First-principles data

TiInTe2 (P4/mmm); r2SCAN; volume: 27.6 Å³/atom
AgAlTe2 (Amm2); PBEsol; DOS within ~0.4 eV of E_F: 0.182 states/eV per atom; Hill shear modulus: 12.46 GPa; E_VRH: 34.33 GPa; Voigt-Reuss-Hill Poisson ratio ν_VRH: 0.378; polycrystalline longitudinal sound velocity: 3.447 km s⁻¹; polycrystalline transverse sound velocity: 1.528 km s⁻¹
Zn3Al2S5Se (R3), +3% biaxial strain in the (0001) plane; HSE06; out-of-plane strain ε_⊥ for the (0001) orientation: -1.586 %
V4C2GaSn (P-6m2); HSE06; volume: 12.3 Å³/atom
PbGaLaCa (Amm2); PBEsol (remark: without LO-TO splitting); highest optical phonon frequency at Γ: 167 1/cm
C6H6N2O2Te (P-1), +2% equibiaxial strain in (001); r2SCAN+D3(BJ); lattice parameter along the a axis: 4.991 Å; lattice parameter b: 6.293 Å; cell length c: 12.87 Å; volumetric mass density: 2.230 g/cm3; mean nearest-neighbor separation: 1.184 Å; shortest O–X distance (X in the first shell): 0.991 Å
NiTi3 (Pm-3n); MACE-MPA-0 (machine-learned potential); volume: 15.0 Å³/atom
GaSr2P2O8F2 (P2_1/c), +1.5% (001) biaxial strain, out-of-plane dimension fixed; HSE06; strain energy: 3.308 meV atom⁻¹; mean in-plane stress (negative in compression): 2.612 GPa
TaNa3F8 (C2/c); G0W0+BSE; binding energy of the first direct exciton: 3.421 eV; first bright exciton energy E_X: 6.970 eV; index of refraction n at a wavelength of 589 nm accounting for electron-hole attraction: 1.470
FeMnGe (Pmmn), external pressure of 8 GPa; HSE06; magnetic moment: 2.15 μB/atom
CuAg2SrF8 (I-4); r2SCAN; DOS within ~0.4 eV of E_F: 0.309 states/eV per atom; spin polarisation near the Fermi level: 32.96 %; max. atomic spin moment m_s: 0.682 μ_B
SnIn4Mg4 (Cm); PET-OMAD-S (machine-learned potential); Hill shear modulus: 8.48 GPa; E_VRH: 23.83 GPa; Voigt-Reuss-Hill Poisson ratio ν_VRH: 0.406; polycrystalline longitudinal sound velocity: 3.161 km s⁻¹; polycrystalline transverse sound velocity: 1.258 km s⁻¹; Debye temperature Θ_D from the average sound velocity: 148.7 K
m-NbLaO4, [100]–[010] shear strain: +2.25%; DSH; computed direct gap E_g,dir: 6.775 eV; vs lab value: unstrained NbLaO4 (monoclinic fergusonite, C2/c): band gap 4.35 eV (powder, UV-vis diffuse reflectance)
Sn3In2Pd3 (R-3m), external pressure of 20 GPa; HSE06; DOS within ~0.2 eV of E_F: 0.315 states/eV per atom
VZrS2Se2 (P-6m2), same cell size and shape as MoVS2Se2; HSE06+D3(BJ); magnetic moment: 0.16 μB/atom
Cd4S2SeTe (P3m1), under uniaxial strain of -2% in the [0001] direction; PBE0; computed band gap E_g: 1.45 eV